DFT results

compound, symmetry, system, theory, mean atomic volume [Å3/atom], measured
Ni₁₁Lu₃B₄, "P6/mmm, #191", -, DFT-PBE, 11.7, -
Ni₃Pd₃Rb₄S₈, "C2, #5", biaxially strained by +2% in the (001) plane, r²SCAN+rVV10, 23.5, -
pyrite-type SnO₂, -, -, rigid-ion Morse (force field), 11.1, SnO2 (P42/mnm): volume = 11.92 Å³/atom (diffraction)
ThAs2, P4/nmm, -, MACE-MPA-0 (machine-learned potential), 24.2, volume = 23.86 Å³/atom (diffraction)
MoTi₂N₃, "P-3m1, #164", under 4.5 GPa, WC, 9.4, -
Cu2CdSnO4, P312, -, DFT-PBEsol, 13.8, -
NiCo₂Pt, "P3m1, #156", -, DFT-PBEsol, 11.9, -
purple plague (Al₂Au), -, -, DFT-PBEsol, 18.1, volume = 18.00 Å³/atom (diffraction)
Ge2Sb2S5, Cm, -2% biaxial strain in the (001) plane, DFT-r2SCAN, 23.3, -
CoRbF₃, "Pm-3m, #221", -, DFT-PBEsol, 13.5, -
Cu₅Fe₃, "Pmm2, #25", -, EAM (force field), 11.9, -
ordered Si₀.₇₅Ge₀.₂₅O₂, "Cm, #8", -, DFT-PBEsol, 9.1, -
In₂ZnSe₄, "I-4, #82", -, PET-OMAD-S (machine-learned potential), 26.5, volume = 26.60 Å³/atom (diffraction)
TaW3C2N2, Pmm2, -, DFT-PBEsol, 10.3, -
MoW₂, "Cmme, #67", biaxially strained by +1.2% in the (001) plane, PET-MAD-S 1.6 (machine-learned potential), 16.1, -
InGaAl4N6, Cm, +0.8% biaxial strain in the (100) plane, DFT-PBEsol, 11.5, -